At the rev-vdW-DF2 level, Ge4S2SeTe (space group Pm) (+2% biaxial strain in the (001) plane) shows a calculated E_gap of 0.81 eV.
At the GFN1-xTB (tight binding) level, 6H-SiC ((11-20) biaxial strain, ε = +2.4%) shows an average volume per atom of 11.7 Å³/atom. In the lab, unstrained SiC (6-layer polytype, P63mc) shows a volume of 10.36 Å³/atom (diffraction).
According to PBE, orthorhombic Zr₃NbN₄ (space group No. 65) has a unit-cell parameter a of 6.431 Å, a b-axis length of 9.093 Å, a length of lattice vector c of 3.222 Å, a mass density of 7.448 g/cc, a nearest-neighbor distance averaged over all atoms of 2.271 Å and a d_min(Zr–first shell) of 2.273 Å.
According to r2SCAN, orthorhombic Pd₃Co₅Si₂Ge₂ (space group No. 25) (remark: doubtful: it includes the strain energy of another functional's geometry) has an E_f of -0.18 eV per atom.
According to PBE, hexagonal Ni₁₀ZrBa (space group No. 191) (+2% biaxial strain parallel to (0001), zero out-of-plane strain) has a density of states within about 0.4 eV of the Fermi energy of 1.230 states/eV per atom, a spin polarisation near the Fermi level of -38.58 %, a maximum atom-resolved spin moment of 0.430 Bohr magnetons, an elastic strain energy of 9.296 meV atom⁻¹ and an average in-plane stress (tensile positive) of 5.642 GPa.
According to PBE, trigonal AlIn₂P₂As (space group No. 156) (with the lattice vectors of Ga₂AlP₂As) has a harmonic average of the effective mass of holes over crystal directions of 0.223 m₀, a G_Hill of 30.05 GPa, a Hill-averaged Young's modulus of 82.98 GPa, a stiffness matrix element C11 of 163.4 GPa and a stiffness matrix element C12 of 95.02 GPa.
According to MACE-MPA-0 (machine-learned potential), rhombohedral InFeBi₂O₆ (space group No. 146) (remark: without LO-TO splitting) has a highest-frequency Γ mode without LO–TO splitting of 576 cm-1.
At the RPBE level, orthorhombic NiPtFeMn (space group No. 25) ((010) biaxial strain, ε = +3%) (remark: doubtful) shows a magnetic moment per atom of 0.00 Bohr magnetons per atom.
According to PBEsol, hexagonal VLiNCl (space group No. 187) has a density of states within about 0.2 eV of the Fermi energy of 0.499 states/eV per atom, a spin polarisation near the Fermi level of 28.37 % and a maximum atom-resolved spin moment of 0.662 Bohr magnetons.
According to PW91, monoclinic NiCoGeSi (space group No. 4) ((100) biaxial strain, ε = -1%) (remark: doubtful: it includes the strain energy of another functional's geometry) has an elastic strain energy of 1.870 meV atom⁻¹.
At the optB88-vdW level, a two-dimensional structure of ordered InSe₀.₅S₀.₅ (remark: doubtful) shows an electron affinity (EA) of 4.67 eV.
According to LDA, hexagonal SbVTe₄ (space group No. 187) has a density of states within about 0.2 eV of the Fermi energy of 0.675 states/eV per atom, a spin polarisation near the Fermi level of -20.48 % and a maximum atom-resolved spin moment of 0.610 Bohr magnetons.
According to PBEsol, trigonal ordered Cd₀.₂₅Zn₀.₇₅O (space group No. 156) (uniaxial strain ε = +4.5% along [0001]) has an elastic strain energy of 11.86 meV atom⁻¹ and a uniaxial normal stress (compression negative) of 7.030 GPa.
At the PBEsol level, Cd4SSe2Te (space group P3m1) (P3m1 order with 20% unlike pairs) shows a unit-cell parameter a of 4.329 Å, a length of lattice vector c of 14.18 Å, a mass density of 5.536 g/cc and a nearest-neighbor distance averaged over all atoms of 2.619 Å.
According to PBEsol, half-Heusler BiCuMg has a density of states within about 0.2 eV of the Fermi energy of 0.186 states/eV per atom, a ⟨vF⟩ of 8.001 10⁵ m/s, an intraband plasma frequency ωp (isotropic average) of 3.818 eV and a ⟨ρλ⟩ (orientational average) of 27.52 10⁻¹⁶ Ω m².
At the PET-OMat-S (machine-learned potential) level, Fe3InO6 (space group R3) shows a lowest zone-centre optic mode frequency (negative when imaginary) of 137.8 cm-1.